Calculated properties

* ordered Hf0.5Ti1.5SiC3 (P3m1): GGA-PBEsol (remark: doubtful) electron band mass 0.73 m_e
* Rb2AsSiH (P21/m): PET-MAD-S 1.6 (machine-learned potential) (remark: without LO-TO splitting) ω_max(Γ) 1781 cm^-1
* MoMnAs (P-43m): AM05 (remark: doubtful: it includes the strain energy of another functional's geometry) energy per atom referenced to the F-43m atomic arrangement 255.4 meV per atom
* YCdAsO (P4/nmm), lattice parameters set to YZnAsO values: r²SCAN bulk modulus 116 GPa
* Ga3Se2S (P3m1): r2SCAN+D3(BJ) a 3.697 Å, c-axis length 23.73 Å, density 4.719 g cm⁻³, average nearest-neighbour interatomic distance 2.410 Å
* CuPb4S2Te3 (I4mm): GGA-PBEsol atomic volume 28.5 Å³ per atom
* Sc2Ti2WAl3 (I-4m2): PET-OMat-S (machine-learned potential) ΔE_f -0.28 eV/atom
* InNaO (Pmmm), at 2.5 GPa: SCAN DOS within ~0.4 eV of E_F 0.208 states/eV per atom
* ordered Ta0.625Nb0.375 (P4/mmm), under biaxial strain of +1.5% in the (001) plane: r²SCAN DOS within ~0.2 eV of E_F 1.411 states/eV per atom, average in-plane stress (tensile positive) 3.931 GPa
* BaIn (P-1): r²SCAN atomic volume 38.5 Å³ per atom
* Ta2CrGe3C6 (P3m1), lattice parameters set to Ta2TiGe3C6 values: MGGAC DOS within ~0.4 eV of E_F 0.247 states/eV per atom, spin polarization P close to the Fermi level -1.12 %, largest atomic spin magnetic moment 2.554 μ_B
* 2H delafossite AgAlO2: GGA-PBEsol atomic volume 11.0 Å³ per atom; vs experiment: volume = 11.09 Å³/atom (diffraction)